Computed values

Compound & Space group & System & Theory & Remark & Result & lab value \\
\hline
Li2Sn2Te3 & P21/c & - & HSE06 hybrid DFT & - & calculated energy band gap 0.00 eV & - \\
monoclinic C28 F14 O6 & No. 14 & - & r2SCAN+D3(BJ) & doubtful: it includes the strain energy of another functional's geometry & formation energy from the elements -0.73 eV/atom & - \\
triclinic C$_{6}$H$_{10}$Br$_{2}$HgN$_{2}$S$_{4}$ & No. 2 & external pressure of 3 GPa & rVV10 & - & m$_{h}$* (harmonic average over directions) 2.229 mₑ & - \\
cubic Al1 Rh1 Ru1 Ti1 & No. 216 & - & r2SCAN meta-GGA & - & V/N 13.8 Å3/atom & - \\
phenacite-type germanium nitride & - & - & HSE06 hybrid DFT & - & calculated energy band gap 3.84 eV & - \\
rhombohedral cadmium hexafluorozirconate (CdZrF$_{6}$) & No. 148 & - & DFT (PBEsol) & doubtful & mean NN distance 2.028 Å; unit-cell parameter a 5.939 Å; c-axis length 14.62 Å; average distance from the Zr site to its 6 nearest neighbors 2.001 Å & - \\
orthorhombic Ge3 Se3 Sn1 Te1 & No. 38 & - & r2SCAN meta-GGA & doubtful & m$_{h}$* (harmonic average over directions) 0.110 mₑ & - \\
triclinic Se3 Sr2 & No. 2 & - & DFT (PBEsol) & doubtful & m$_{h}$* (harmonic average over directions) 0.927 mₑ & - \\
cubic Fe1 Ga1 & No. 221 & - & PET-OMat-S (machine-learned potential) & - & bulk modulus 165 GPa & - \\
SrNb2O6 & P-31m & -1.6% biaxial strain in the (0001) plane & mBJ & doubtful & m$_{h}$* (harmonic average over directions) 4.913 mₑ & - \\
α-arsenic tritelluride & - & - & HSE06+D3(BJ) & - & calculated direct band gap 0.858 eV & band gap 0.43 eV \\
tetragonal Al1 As1 P1 Sc1 & No. 109 & - & DFT (PBEsol) & - & optical reflectivity at a wavelength of 589 nm 57.45 %; n(589 nm) 5.209; imaginary part of the refractive index at 589 nm 3.227; n(193 nm) 1.182; imaginary part of the refractive index at 193 nm 2.385 & - \\
tetragonal Cd1 Mn1 Si1 & No. 129 & - & HSE06 hybrid DFT & not the ground state & density of states N(E) averaged over approximately E$_{F}$ ± 0.2 eV 0.335 states/eV per atom; spin polarization ratio near the Fermi energy -26.63 %; largest single-site spin moment (m$_{max}$) 4.183 Bohr magnetons & - \\
orthorhombic Al3 Cu3 Mo1 Nb1 & No. 25 & under uniaxial strain of +1.2% in the [001] direction & DFT-LDA & - & density of states N(E) averaged over approximately E$_{F}$ ± 0.2 eV 0.571 states/eV per atom & - \\
MnRu5Co6 & Cmmm & - & PET-OMat-S (machine-learned potential) & - & min. optical phonon freq. at Γ (imag. as negative) 132.0 cm^-1 & - \\
tetragonal O8 Ti1 Zr3 & No. 121 & +0.8% equibiaxial strain in (001) & HSE06 hybrid DFT & - & unit-cell parameter a 5.067 Å; c-axis length 10.38 Å; theoretical density 5.604 g/cm³; mean NN distance 1.982 Å; shortest Ti–neighbor distance in the first coordination shell 1.848 Å; longest Ti–neighbour distance in the first coordination sphere 1.848 Å & - \\
C2H5N7O4 & P21/c & - & r2SCAN+D3(BJ) & doubtful: two programs disagree under rVV10 & c-axis length 8.643 Å & - \\
tetragonal Co4 Cu1 & No. 87 & - & BEEF-vdW & doubtful: it includes the strain energy of another functional's geometry & formation energy from the elements 0.12 eV/atom & - \\
triclinic C$_{17}$H$_{15}$NO$_{4}$ & No. 1 & - & rVV10 & doubtful: the cell isn't fully relaxed & m$_{h}$* (harmonic average over directions) 5.892 mₑ & - \\
Rh2Cu3 & R-3m & - & HSEsol & - & V/N 12.3 Å3/atom & - \\
trigonal Cr8 Nb3 Zn1 & No. 156 & - & PET-OMat-S (machine-learned potential) & - & elastic stiffness constant C$_{44}$ 56.44 GPa; Poisson's ratio (Voigt–Reuss–Hill average) 0.348; longitudinal acoustic velocity (polycrystalline average) 6.118 km/s; polycrystalline transverse sound velocity 2.950 km/s; elastic-constant Debye temperature T$_{D}$ 413.0 K & - \\
Pd6CuAu & P2/m & on the lattice of Ni6CuAu & r2SCAN meta-GGA & - & density of states N(E) averaged over approximately E$_{F}$ ± 0.2 eV 1.055 states/eV per atom & - \\
orthorhombic Ga4 Hf1 Zr2 & No. 71 & - & r2SCAN meta-GGA & - & V/N 18.5 Å3/atom & - \\
trigonal Ni2 Ru5 Sn4 & No. 156 & - & PET-OMat-S (machine-learned potential) & - & formation energy from the elements 0.08 eV/atom & - \\
monoclinic Cd6 S2 Se3 Te1 & No. 6 & - & GLLB-SC & - & m$_{h}$* (harmonic average over directions) 0.310 mₑ & - \\
orthorhombic Mo1 Re1 Se4 & No. 35 & - & vdW-DF-cx & doubtful: it includes the strain energy of another functional's geometry & formation energy from the elements -0.39 eV/atom & - \\
orthorhombic B4 Co3 Fe4 Pt1 & No. 38 & - & PBEsol+DMFT & - & largest long-lived d-shell local moment in the paramagnetic state 1.350 Bohr magnetons; maximum instantaneous local moment of a d shell 2.142 Bohr magnetons; m*/m$_{band}$ 2.422 & - \\
LuCuO3 & Pbcm & - & DFT (PBEsol) & - & photon energy at which the absorption coefficient reaches 10 μm⁻¹ 1.277 eV; optical reflectivity at a wavelength of 589 nm 33.19 %; n(589 nm) 2.286; imaginary part of the refractive index at 589 nm 1.700; n(193 nm) 2.148; imaginary part of the refractive index at 193 nm 0.680 & - \\
triclinic C$_{12}$H$_{10}$CuN$_{12}$ & No. 2 & - & rVV10 & doubtful & m$_{h}$* (harmonic average over directions) 4.398 mₑ & - \\
Ac2NOCl & P3m1 & - & SG4 & - & conduction-band effective mass 0.32 mₑ & - \\
tetragonal Cu1 Mo1 Pd2 & No. 139 & - & r2SCAN meta-GGA & - & formation energy from the elements 0.07 eV/atom & - \\
tetragonal Mo1 Ni4 & No. 87 & - & WC & - & density of states N(E) averaged over approximately E$_{F}$ ± 0.2 eV 1.040 states/eV per atom & - \\